- laitakarite (Bi<sub>4</sub>Se<sub>3</sub>), (0001) plane strained biaxially by +1.6%, remaining dimensions unchanged: GFN1-xTB (tight binding) strain energy E<sub>s</sub> 7.286 meV atom⁻¹, mean in-plane stress σ<sub>∥</sub> (positive = tensile) 2.534 GPa
- VNbTaC<sub>2</sub> (space group R3m, No. 160): DFT-LDA computed E<sub>g</sub> 0.0 eV
- L12 Ni<sub>3</sub>Fe: optB88-vdW volume 11 Å³/atom; vs expt.: volume = 11.14 Å³/atom (diffraction)
- indium(II) telluride (InTe), atomically thin sheet: DFT (PBEsol) (remark: without LO-TO splitting) highest optical phonon frequency at Γ 204 cm⁻¹
- Ti<sub>3</sub>Si<sub>5</sub>C<sub>8</sub> (space group P-4, No. 81): r2SCAN meta-GGA electron band mass 0.67 m0
- KCr3O8 (space group C2/m), +2% uniaxial strain along [001], other dimensions held: DFT (PBEsol) average nearest-neighbor distance 1.766 Å, d<sub>min</sub>(Cr–first shell) 1.608 Å, d<sub>max</sub> from Cr to its first coordination shell 1.924 Å
- IrRu<sub>3</sub> (space group Pmm2, No. 25): LAK density of states within about 0.2 eV of the Fermi energy 0.781 states/eV per atom, average electron speed at the Fermi level 6.043 10⁵ m/s
- Ti<sub>8</sub>CN<sub>3</sub> (space group C222, No. 21): DFT (PBEsol) volume 13 Å³/atom